DFT (LDA) predicts that MnFe (No. 123) (remark: doubtful) has a frequency of the lowest Γ-point optical mode (negative values denote imaginary frequencies) of 146.9 1/cm.

PET-MAD-S 1.6 (machine-learned potential) gives HfSSe (No. 160) (+1% uniaxial strain along [1-100]) a strain energy of 0.493 meV/atom and a uniaxial stress (tension positive) of 0.695 GPa.

PET-OMat-S (machine-learned potential) gives Mg3Zn3S5Se (No. 156) a G_Hill of 23.40 GPa, a Hill Young's modulus EH of 61.96 GPa, a C11 of 93.08 GPa, a C12 of 45.46 GPa, a C13 of 36.00 GPa and a C33 of 106.6 GPa.

MACE-MPA-0 (machine-learned potential) gives CSi7 (R3) (-1.5% uniaxial strain along [11-20], other dimensions held) a strain energy of 1.260 meV/atom and a uniaxial stress (tension positive) of -1.754 GPa.

DFT-PBEsol predicts that ordered MgGe0.5Si0.5O3 (No. 9) (+1.5% shear strain between [100] and [010]) has a direction-averaged hole mass mh (harmonic mean) of 3.706 mₑ, a strain energy of 0.453 meV/atom and a shearing stress of 0.843 GPa.

PET-OMat-S (machine-learned potential) gives Fe2Ga (No. 65) a formation enthalpy of 0.0 eV/atom.

Experiment gives MnCoP (Pnma) a saturation moment per atom of 1 μB (approximate). DFT (LDA) gives MnCoP (No. 62) a magnetization M of 0.9 μ_B/atom.

DFT-PBEsol predicts that NbOTe (No. 31) has an average DOS within approximately ±0.2 eV of the Fermi level of 0.627 states/eV per atom.

DFT (LDA) gives ordered Ge0.875Si0.125C (No. 156) a theoretical energy gap of 0.0 eV.

DFT-PBEsol predicts that CoZnTe2 (R3m) (-3% uniaxial strain along [1-100]) has a magnetization M of 0.4 μ_B/atom.

DFT (r2SCAN) predicts that Cu2Al3 (No. 164) has an average DOS within approximately ±0.2 eV of the Fermi level of 0.215 states/eV per atom and a melting point of 846.8 K.

Experimentally, unstrained SiO2 (P3221) has a volume of 12.57 Å³/atom (diffraction). Tersoff (force field) predicts that α-quartz SiO2 (P3221) (+3% uniaxial strain along [1-100]) has a volume of 14 Å^3/atom.